- NiPdSi₂ (Pmm2, No. 25), (110) surface plane, 9.1 Å thin film: LDA D(E) averaged from about 0.2 eV below to about 0.2 eV above E_F 0.257 states/eV per atom
- Ni2GeSi, (100) film, about 9 Å thick, with Pt for the outermost Ge: LDA mean nearest-neighbour distance 2.284 Å, thickness t measured between outermost atomic centres 7.631 Å, separation between a replacement atom and the closest atom in the rest of the thin film 2.408 Å
- S₂Se₂SnW (P3m1, No. 156): optB88-vdW D(E) averaged from about 0.4 eV below to about 0.4 eV above E_F 0.247 states/eV per atom
- Li₂O₆SbTa (R3̄, No. 148), (112̄0) surface plane, 7.8 Å thin film: PW91 ionization potential 7.1 eV
- HfMg₂O₆Si (R3, No. 146), Ga_Hf defect, substitution level 1/4: GGA-PBEsol calculated largest energy gap near the Fermi level 4.732 eV, calculated gap between the highest occupied and lowest unoccupied levels 0.000 eV
- ScAlN2 (R-3m), (10-10) surface, 4.4 Å film: GGA-PBEsol γ_surf 2.9 J m⁻²
- HfSi (P63/mmc), (10-10) surface, 15.9 Å film: GGA-PBEsol γ_surf 1.5 J m⁻²
- rock-salt zirconium nitride (Fm3̄m, No. 225): LDA D(E) averaged from about 0.2 eV below to about 0.2 eV above E_F 0.316 states/eV per atom, average v_F 10.70 10⁵ m/s
- N₂NbZr (P6̄m2, No. 187), (112̄0) surface plane, 9.1 Å thin film: GGA-PBEsol mean nearest-neighbour distance 2.133 Å, extent of the slab's atomic coordinates along the surface normal 7.649 Å, minimum nearest-neighbour distance 2.018 Å
- AgIO₄ (I4̄2m, No. 121), (110) surface plane, 3.7 Å thin film: GGA-PBE EA 6.1 eV
- AlInSb₂ (R3m, No. 160), (112̄0) surface plane, 4.5 Å thin film: GGA-PBE ionization potential 5.0 eV
- CGe₂Si₃ (I4̄m2, No. 119), Si_Ge⁰ defect, 30-atom supercell: GGA-PBEsol average outward displacement of the defect's nearest neighbors -0.077 Å, displacement d_max of the most displaced host atom 0.084 Å
- Mg4P2Se (P4/mmm), neutral P vacancy, 28-atom cell, from the pure elements: r²SCAN defect formation enthalpy ΔH_f 0.2 eV
- Cd₃SSeTe (Imm2, No. 44), (100) surface plane, 6.6 Å thin film: GGA-PBEsol EA 4.2 eV
- AsIn₅Sb₄ (I4̄m2, No. 119), (100) surface plane, 7.0 Å thin film: GGA-PBE ionization potential 4.6 eV
- AgCa (Cmcm, No. 63), (001) surface plane, 7.0 Å thin film: r2SCAN+rVV10 D(E) averaged from about 0.2 eV below to about 0.2 eV above E_F 0.519 states/eV per atom
- PbTiCl6 (R3), sheet, 2 layers: LDA (remark: doubtful) ionization potential 7.8 eV
- SiS2-type beryllium chloride, Se_Cl defect, substitution level 1/20: LDA (remark: doubtful: it includes the strain energy of another functional's geometry) energy of substitution 3.2 eV
- rock-salt lithium iodide, (110) surface plane, 10.6 Å thin film: PBEsol+D3(BJ) ionization potential 5.6 eV [measured: LiI (Fm-3m): ionisation energy = 7.3 eV (photoemission threshold)]
- InO₃Sc (C2/m, No. 12), (100) surface plane, 5.8 Å thin film: SevenNet-0 (machine-learned potential) γ_surf 0.8 J m⁻²
- CdMgO₄Zn₂ (I4̄2m, No. 121): SevenNet-0 (machine-learned potential) Voigt–Reuss–Hill shear modulus 34.85 GPa, Young's modulus (Voigt–Reuss–Hill average) 95.07 GPa, maximum zone-centre phonon frequency ω_max of the modelled cell 510.3 1/cm, excess enthalpy over a mechanical mixture of P4̄m2 CdZnO₂ and P4̄m2 MgZnO₂ 1.034 meV per atom, Poisson's ratio ν_H in the Hill approximation 0.364, aggregate compressional wave velocity V_P 5.643 km/s
- HfTa2C3 (I4/mmm), (001) surface, 13.5 Å film: vdW-DF-cx calculated VBM–CBM gap 0.0 eV
- Ge (germanium), (111) surface plane, 9.8 Å thick hydrogen-passivated film: PET-OMat-S (machine-learned potential) E_surf with the bulk solid and H₂ molecules as reference states 0.217 J m⁻²
- Hf₄N₅Zr (Immm, No. 71): MACE-MPA-0 (machine-learned potential) ΔH_f -1.8 eV atom⁻¹
- GeSi13 (R3m): GGA-PBEsol (remark: doubtful: the k-points may have missed a band edge, or a crossing of bands) calculated largest energy gap near the Fermi level 0.554 eV, calculated gap between the highest occupied and lowest unoccupied levels 0.554 eV
- 4H-silicon carbide, B_C defect (site 2 of 2), substitution level 1/16: GGA-PBEsol calculated largest energy gap near the Fermi level 1.420 eV, calculated gap between the highest occupied and lowest unoccupied levels 0.000 eV [measured: undoped SiC (4H, P63mc): band gap = 3.2 eV (scanning tunnelling spectroscopy)]
- PbF2 (P212121), (001) surface, 16.1 Å film: GGA-PBE ionization potential 6.4 eV
- Fe₅Mn (P2/m, No. 10), (100) surface plane, 4.8 Å thin film: GGA-PBEsol γ_surf 3.1 J m⁻²
- AlN (aluminum nitride): GGA-PBEsol unit cell dimension a 3.114 Å, lattice parameter c 4.983 Å [measured: a = 3.112, c = 4.98 Å]
- Ge₂IrRu (Pmn2₁, No. 31): GGA-PBE D(E) averaged from about 0.2 eV below to about 0.2 eV above E_F 0.348 states/eV per atom
- SSeW (R3m, No. 160): LDA calculated minimum vertical band gap 1.803 eV [measured: SSeW (alloy, P63/mmc): optical gap = 1.77 eV (1 layer, micro-photoluminescence peak)]
- Si₂TaTi (P6̄m2, No. 187): LDA D(E) averaged from about 0.4 eV below to about 0.4 eV above E_F 0.478 states/eV per atom